KNaAl2O(AsO4)2 (Pnma): theory against experiment

Volume: calculated: DFT (r2SCAN) 12.86 Å³/atom | measured: 12.90 Å³/atom (diffraction)